Bi<sub>7</sub>Cs<sub>3</sub>Se<sub>12</sub> in Cm, no. 8, -1% uniaxial deformation along [100]
functional: DFT-PBEsol
hole conductivity effective mass (directional harmonic mean): 0.324 m_e
E<sub>strained</sub> − E<sub>unstrained</sub>: 0.395 meV/atom
uniaxial stress (tension positive): -0.374 GPa

WSnO<sub>5</sub> in I4mm, no. 107
functional: DFT (r2SCAN)
remark: doubtful
hole conductivity effective mass (directional harmonic mean): 1.500 m_e

lutetium tantalate (LuTaO<sub>4</sub>) in P2<sub>1</sub>, no. 4
functional: DFT-PBE
remark: doubtful
hole conductivity effective mass (directional harmonic mean): 2.102 m_e

AgLi<sub>5</sub>Cl<sub>6</sub> in C2/m, no. 12
functional: DFT-PBE
hole conductivity effective mass (directional harmonic mean): 1.728 m_e

titanium dioxide (TiO<sub>2</sub>) in P6<sub>3</sub>/mmc, no. 194
functional: DFT-PBE
remark: doubtful
hole conductivity effective mass (directional harmonic mean): 1.456 m_e
expt.: TiO2 (anatase, I41/amd): hole mass 0.8 m_e (298 K)

NbTaAg<sub>2</sub>O<sub>6</sub> in R3, no. 146
functional: DFT-PBEsol
hole conductivity effective mass (directional harmonic mean): 1.658 m_e

GaIn<sub>3</sub>S<sub>4</sub> in P3m1, no. 156
functional: PBE+D3(BJ)
hole conductivity effective mass (directional harmonic mean): 0.288 m_e
Hill shear modulus: 18.00 GPa
E<sub>VRH</sub>: 45.13 GPa
second-order elastic constant C<sub>11</sub>: 80.31 GPa
second-order elastic constant C<sub>12</sub>: 26.29 GPa

LiScF<sub>4</sub> in R-3m, no. 166
functional: DFT-PBE
remark: doubtful
hole conductivity effective mass (directional harmonic mean): 2.529 m_e

ZnMgO<sub>2</sub> in P3m1, no. 156, (10-10)-plane biaxial strain: +2%
functional: WC
remark: doubtful
hole conductivity effective mass (directional harmonic mean): 0.704 m_e

PbSnSe2 in R3m
functional: rev-vdW-DF2
remark: doubtful: the gap is so narrow that the bands may be inverted
hole conductivity effective mass (directional harmonic mean): 0.398 m_e

MgCl2 in P42/mnm
functional: DFT-PBE
hole conductivity effective mass (directional harmonic mean): 1.579 m_e

InS, sheet, on the lattice of InSe
functional: DFT-PBE
hole conductivity effective mass (directional harmonic mean): 0.543 m_e

GaAlAsSb in R3m, on the lattice of GaAlPSb
functional: DFT-PBE
hole conductivity effective mass (directional harmonic mean): 0.130 m_e

NbKO<sub>2</sub>S in P4mm, no. 99
functional: DFT-PBE
remark: doubtful
hole conductivity effective mass (directional harmonic mean): 1.362 m_e

3R-molybdenum disulphide in R3m, no. 160
functional: PBE+D3(BJ)
hole conductivity effective mass (directional harmonic mean): 0.686 m_e
expt.: MoS2 (2H, P63/mmc): hole mass 0.8 m_e (in the basal plane, 20 K, ARPES)

Al<sub>2</sub>Ge<sub>2</sub>O<sub>7</sub> in C2/c, no. 15
functional: DFT-PBE
remark: doubtful
hole conductivity effective mass (directional harmonic mean): 4.270 m_e

Pb2SnGeF8 in P4mm
functional: r2SCAN+rVV10
hole conductivity effective mass (directional harmonic mean): 2.993 m_e

GaAl<sub>4</sub>N<sub>5</sub> in R-3m, no. 166
functional: DFT (LDA)
hole conductivity effective mass (directional harmonic mean): 0.994 m_e

Zn<sub>5</sub>Mg<sub>2</sub>O<sub>7</sub> in Cm, no. 8, (001)-plane biaxial strain: +1.2%
functional: DFT-PBEsol
hole conductivity effective mass (directional harmonic mean): 0.641 m_e
E<sub>strained</sub> − E<sub>unstrained</sub>: 2.234 meV/atom
average in-plane stress (tensile positive): 2.690 GPa

MgGeNP in P3m1
functional: DFT-PBE
hole conductivity effective mass (directional harmonic mean): 0.328 m_e

fluorite cadmium fluoride, [110] axis strained by -4.5%, remaining dimensions unchanged
functional: PBEsol+SOC
remark: doubtful
hole conductivity effective mass (directional harmonic mean): 2.827 m_e

GeSi<sub>5</sub>N<sub>8</sub> in Pm, no. 6, (001)-plane biaxial strain: +1.5%
functional: DFT-PBEsol
hole conductivity effective mass (directional harmonic mean): 1.037 m_e
E<sub>strained</sub> − E<sub>unstrained</sub>: 6.398 meV/atom
average in-plane stress (tensile positive): 6.341 GPa

Zr<sub>2</sub>N<sub>2</sub>O in I4/mmm, no. 139
functional: DFT (r2SCAN)
remark: doubtful
hole conductivity effective mass (directional harmonic mean): 0.745 m_e

gallium phosphate (GaPO<sub>4</sub>) in I-4, no. 82
functional: DFT-PBEsol
remark: doubtful
hole conductivity effective mass (directional harmonic mean): 4.647 m_e